First-principles data

1. ordered Ge0.5Sn0.5S2, sheet, constrained to the GeSnSe4 lattice: HSE06+D3(BJ) ionisation energy 7.43 eV
2. cubic cadmium sulfate (CdSO4) (space group F-43m), at 1.5 GPa: r2SCAN a-axis length 8.244 Å, ρ 2.471 g/cm³, average nearest-neighbor distance 1.567 Å, average distance from the Cd site to its 4 nearest neighbors 2.111 Å; vs experimental value: CdSO4 (Pmn21) at ambient pressure: density 4.691 g/cm³ (given as specific gravity)
3. cubic strontium fluoride (space group Fm-3m), at 4 GPa: r2SCAN atomic volume 15.5 Å3/atom; vs experimental value: SrF2 (Fm-3m) at ambient pressure: volume 16.26 Å³/atom (diffraction)
4. GeSiO4 (space group P21/c), +1% uniaxial strain along [001]: HSE06@PBE computed minimum direct band gap 4.511 eV
5. tetragonal Ba2 O6 Sn1 Ti1 (space group P4/mmm): PBEsol atomic volume 13.4 Å3/atom
6. monoclinic Pb2 S2 Se1 Zn1 (space group Cm): HSE06@PBE computed energy gap 1.21 eV
7. tetragonal Re1 S6 W1 (space group P4/m): MACE-MPA-0 (machine-learned potential) lowest zone-centre optic mode frequency (negative when imaginary) -110.0 cm⁻¹
8. tetragonal Ni1 Ru2 Si6 (space group I4/mmm): PBEsol ρ 5.592 g/cm³, average nearest-neighbor distance 2.380 Å, a-axis length 3.805 Å, unit-cell parameter c 17.61 Å, average distance from the Ru site to its 8 nearest neighbors 2.440 Å
9. Ag2Cu2Cl3Br (space group Pmm2): MACE-MPA-0 (machine-learned potential) heat of formation -0.38 eV/atom
10. monoclinic ordered Si0.5Ge2.5N4 (space group Pm), under biaxial strain of +2% in the (001) plane: PET-OMAD-S (machine-learned potential) atomic volume 12.3 Å3/atom
11. monoclinic Hf4 Pt1 Zn1 (space group C2/m), constrained to the Hf4PtCd lattice: TPSS computed energy gap 0.00 eV
12. orthorhombic As3 Ga4 N1 (space group Cmmm), at 12 GPa: LDA atomic volume 14.8 Å3/atom
13. orthorhombic C1 V1 W1 (space group Pmn21), ε_[100] = +0.8%, uniaxial: r2SCAN electronic DOS in a window of about ±0.2 eV centered on the Fermi energy 0.509 states/eV per atom
14. monoclinic B5 Ga1 N4 P2 (space group Cm): PBE+D3(BJ) computed energy gap 0.73 eV
15. Ge2SiN4 (space group P21/m), +3% biaxial strain in the (001) plane: PBE atomic volume 12.4 Å3/atom
16. trigonal ordered In0.5Ga0.5N (space group P3m1): HSE06 computed energy gap 1.27 eV; vs experimental value: In0.5Ga0.5N (alloy, wurtzite, P63mc): band gap 1.75 eV (film, 295 K, optical absorption)